First-principles data

- MgIrAgIn(1 1 0) surface (F4̄3m), 9.1 Å film: DFT (PBEsol) WF 4.33 eV
- Cd₂HgSSe₂ (P3m1), substitutional arsenic on the selenium site (next to 1 Cd and 3 Hg), 1 in 8: hybrid DFT (HSE06) (remark: doubtful) theoretical largest energy gap near the Fermi level 0.614 eV, M_tot per cell 0.000 Bohr magnetons, largest local magnetic moment (spin contribution) 0.000 Bohr magnetons
- TaSe₃ (P2₁/m), substitutional magnesium on the tantalum site (site 2 of 2), 1 in 8: DFT (r2SCAN) (remark: doubtful: it includes the strain energy of another functional's geometry) ΔE_sub 1.72 eV
- SnGe₁₅ (R3m), neutral vacancy on the germanium sublattice (site 14 of 15), 48-atom cell, Sn-rich: OFR2 (remark: doubtful: it includes the strain energy of another functional's geometry) formation energy E_f 2.68 eV
- NiAu₅In₄(1 1 0) surface (C2/m), 11.8 Å film: hybrid DFT (HSE06) theoretical band gap E_g 0.00 eV
- PtPS(0 0 1) surface (P2₁3), 11.6 Å film: hybrid DFT (HSE06) theoretical direct gap E_g,dir 0.607 eV
- Pd₃AgTe(0 1 0) surface (P2₁/m), 9.4 Å film: r2SCAN+SOC near-Fermi-level density of states (DOS, window half-width ≈ 0.2 eV) 0.424 states/eV per atom
- In₅N₃P₂ (Cm), substitutional mercury on the indium site (site 3 of 5), 1 in 15: AM05 (remark: doubtful: it includes the strain energy of another functional's geometry) ΔE_sub 0.79 eV
- TiV₂Ir(1 1 0) surface (F4̄3m), 6.4 Å film: DFT (r2SCAN) average nearest-neighbor distance ⟨d_NN⟩ 2.548 angstrom, slab thickness between the outermost nuclei 4.468 angstrom, minimum atomic pair distance r_min 2.505 angstrom
- AlB₃N₃As (Pm), neutral vacancy on the nitrogen sublattice (site 1 of 3), 32-atom cell, from the pure elements: MS-B86bl (remark: doubtful: it includes the strain energy of another functional's geometry) formation energy E_f 2.36 eV
- Pt2SnBi (P-6m2), (11-20) surface, 4.2 Å film: DFT (PBEsol) (remark: doubtful) near-Fermi-level density of states (DOS, window half-width ≈ 0.2 eV) 0.307 states/eV per atom
- Zr6CO2 (P-31m), (10-10) surface, 19.5 Å film: DFT (LDA) theoretical band gap E_g 0.00 eV
- LiBaP(112̄0) surface (P6₃/mmc), 9.0 Å film: hybrid DFT (HSE06) E_vac − E_VBM 3.20 eV
- Mo6Ni7 (R-3m), (10-11) surface, 4.0 Å film: PET-OMat-S (machine-learned potential) surface energy σ 2.55 J/m2
- ScNi₆P₄ (P6̄m2), neutral hydrogen interstitial, 33-atom cell: DFT (PBEsol) near-Fermi-level density of states (DOS, window half-width ≈ 0.4 eV) 0.505 states/eV per atom
- IrSb₂(0 1 0) surface (P2₁/c), 13.1 Å film: TPSS (remark: doubtful: it includes the strain energy of another functional's geometry) surface energy σ 1.15 J/m2
- Nb2V3Al (R-3m): hybrid DFT (HSE06) (remark: doubtful: it includes the strain energy of another functional's geometry) ΔE_f -0.18 eV atom⁻¹
- Pd3Cu3Sn2 (Pmm2), neutral Cu-on-Pd antisite (site 2 of 2), 32-atom cell, from the pure elements: DFT (PBEsol) formation energy E_f 0.65 eV
- CdO (Fm-3m), V substituting for Cd, 1 in 16: DFT (PBEsol) ΔE_sub -1.71 eV
- Sn₄Ge₆S₂TeSe₇ (Pm): optB86b-vdW average volume per atom 24.7 Å³/atom
- PdNi₂Ag₃In₉ (P3m1), neutral vacancy on the nickel sublattice (next to 3 Ag and 8 In), 45-atom cell, from the pure elements: r2SCAN+rVV10 formation energy E_f 0.53 eV
- NbNi2Sn (Fm-3m), (110) surface, 6.5 Å film: r2SCAN+rVV10 theoretical band gap E_g 0.00 eV [measured: bulk NbNi2Sn (Fm-3m): band gap 0 eV (a metal, no gap)]
- CuZrF₆(0 0 1) surface (C2/m), 12.4 Å film: DFT (PBEsol) WF 7.86 eV
- LaGeI (P3̄m1): HSEsol+SOC near-Fermi-level density of states (DOS, window half-width ≈ 0.2 eV) 0.285 states/eV per atom
- NiCo₂Se₄ (C2/m): PBEsol+DMFT largest screened d-shell local moment in the paramagnetic phase 0.208 Bohr magnetons, highest instantaneous on-site magnetic moment of the d electrons 1.369 Bohr magnetons, mass enhancement m*/m 1.396
- La₂Pd₄NiSb₃ (P4̄m2), neutral vacancy on the palladium sublattice (site 2 of 3), 30-atom cell, from the pure elements: optB88-vdW (remark: doubtful: it includes the strain energy of another functional's geometry) formation energy E_f 0.82 eV
- La2TiZnAs2O2 (P-4m2): PBEsol+DMFT largest screened d-shell local moment in the paramagnetic phase 0.486 Bohr magnetons, highest instantaneous on-site magnetic moment of the d electrons 1.697 Bohr magnetons, mass enhancement m*/m 1.349
- In₂GaBP₄ (Pmm2): DFT (PBEsol) aggregate shear-wave velocity V_S 3.197 km/s, elastic Debye temperature θ_D 389.8 K
- HfTiN₂ (P6₃/mmc), neutral titanium on the hafnium site, 32-atom cell: MS1 near-Fermi-level density of states (DOS, window half-width ≈ 0.4 eV) 0.173 states/eV per atom
- Ba₂LaNbO₆ (C2/m), substitutional lutetium on the lanthanum site, 1 in 4: HSE12 theoretical largest energy gap near the Fermi level 5.067 eV, theoretical electronic gap between occupied and empty levels 5.067 eV
- Ti₂Pt(1 0 0) surface (I4/mmm), 6.3 Å film: r2SCAN+SOC surface energy σ 2.28 J/m2
- HfZrO₄ (I4₁/a), neutral vacancy on the zirconium sublattice, 24-atom cell, from the pure elements: DFT (LDA) (remark: doubtful: it includes the strain energy of another functional's geometry) formation energy E_f 17.73 eV